Formula; Space group; Case; Functional; Result; lab value
Lu(OH)3; P1, #1; -; r2SCAN+D4; calculated bandgap energy 5.02 eV; -
CrThO4; I41/amd, #141; -; r2SCAN+U+rVV10; volume 14.4 Å³ per atom; -
KGeBr3; Imma; -; r2SCAN+rVV10; net magnetic moment μ 0.00 Bohr magnetons per atom; -
AcSI; P4/nmm, #129; -; r²SCAN; E_form -2.27 eV/atom; -
MnSn2F6; P21/c; -; GGA-PBEsol; calculated smallest direct band-gap energy E_g,dir 1.87 eV; -
AuIn; Cmcm, #63; -; r²SCAN; net magnetic moment μ 0.00 Bohr magnetons per atom; -
BaSr2Ag2; Cmmm, #65; -; r²SCAN; "mass density 4.55 g/cm3; cohesive energy of the solid 2.49 eV/atom"; -
SiAs2; P-31m; -; r2SCAN+rVV10; E_form 0.01 eV/atom; SiAs2 (Pbam): formation enthalpy -11.1 kJ/mol (298 K, direct synthesis drop calorimetry)
Cu2ZnSnS4; I-4; -; r²SCAN; E_form -0.57 eV/atom; formation enthalpy -467.6 kJ/mol
RbK3Pt2Te4; Pmm2, #25; -; HSE; calculated smallest direct band-gap energy E_g,dir 2.14 eV; -
marcasite-type FeSe2; Pnnm, #58; -; GGA-PBE; bulk modulus B 120 GPa; bulk modulus 121.6 GPa (marcasite type (ferroselite), single crystal, 298 K, second-order Birch-Murnaghan fit to 46 GPa, X-ray diffraction under pressure)
P2Cl4; P-1, #2; -; r2SCAN+D4; E_form -0.72 eV/atom; -
cubic BaVO3; -; -; PBEsol+DMFT at 600 K, paramagnetic; "DMFT quasiparticle mass enhancement m*/m_b 1.7; γ_DMFT per f.u. 8.9 mJ/(mol K²); largest single-axis instantaneous local moment from dynamical mean-field theory 1.60 μB; maximum persistent local magnetic moment along one axis in the paramagnetic state (DMFT) 0.5 μB; DMFT-calculated electronic gap of the paramagnet 0.0 eV"; -
Ru2ZnSi2; I4/mmm, #139; -; r²SCAN; volume 15.3 Å³ per atom; -
Lu3YN4; R-3m, #166; -; r²SCAN; "mass density 10.20 g/cm3; signed distance to the hull of all other phases (positive above) 6 meV/atom; cohesive energy of the solid 6.57 eV/atom"; -
α-CsCl; -; -; r2SCAN+rVV10; "mass density 4.10 g/cm3; cohesive energy of the solid 3.39 eV/atom"; density 3.988 g/cm³ (single crystal, 298 K), cohesive energy 154 kcal/mol (298 K)
Gd2Ta3N5; P63/mmc, #194; -; r²SCAN; volume 11.9 Å³ per atom; -
Mn3Os; P4/mmm, #123; -; r²SCAN; "highest magnetic moment on any atom 3.61 μB; saturation magnetization 0.81 T; Fermi-level spin polarization magnitude 17 %; ferromagnetic stabilization energy relative to the lowest competing magnetic order -468 meV per magnetic atom"; -
TiCl2; P-3m1, #164; double counting: following, kelvin: 600; PBEsol+DMFT at 600 K, paramagnetic; "calculated energy gap of the paramagnetic state from dynamical mean-field theory 1.5 eV; maximum persistent local magnetic moment along one axis in the paramagnetic state (DMFT) 2.0 μB; largest single-axis instantaneous local moment from dynamical mean-field theory 2.08 μB"; -
CoFeTeO6; P42nm, #102; -; r2SCAN+U; mass density 5.88 g/cm3; -
Pb3S2I2; R-3m; -; HSE; calculated smallest direct band-gap energy E_g,dir 1.57 eV; -
Cu2HgCl4; P-42m, #111; -; HSE; "calculated smallest direct band-gap energy E_g,dir 1.72 eV; mass density 4.45 g/cm3; signed distance to the hull of all other phases (positive above) 21 meV/atom"; -
CsHgBr3; P3121, #152; -; r2SCAN+rVV10; "mass density 5.30 g/cm3; signed distance to the hull of all other phases (positive above) -10 meV/atom; cohesive energy of the solid 2.38 eV/atom"; -
Tl2CdSnS4; I-42m, #121; -; r²SCAN; volume 26.2 Å³ per atom; -
GaPH3Cl3; P63mc; -; r2SCAN+D4; calculated smallest direct band-gap energy E_g,dir 5.11 eV; -
Ta2SeS3; P-6m2; -; r2SCAN+rVV10; E_form -1.13 eV/atom; -
NaCdVO4; Cmcm, #63; -; r²SCAN; "G 35.8 GPa; E 95 GPa"; -
B2 ScRu; Pm-3m, #221; -; r²SCAN; "G 57 GPa; E 153 GPa"; Young's modulus 155 GPa (B2)
PbAl2Sb2O7; R32, #155; -; HSE; calculated smallest direct band-gap energy E_g,dir 4.61 eV; -
Na4SnS4; P-421c, #114; -; r2SCAN+rVV10; "mass density 2.70 g/cm3; signed distance to the hull of all other phases (positive above) -26 meV/atom; cohesive energy of the solid 3.41 eV/atom"; density 2.64 g/cm³ (tetragonal)
PbCrF4; P4/mbm, #127; -; r2SCAN+U; volume 15.2 Å³ per atom; -
Ta2CoC2; Immm, #71; -; r²SCAN; volume 10.5 Å³ per atom; -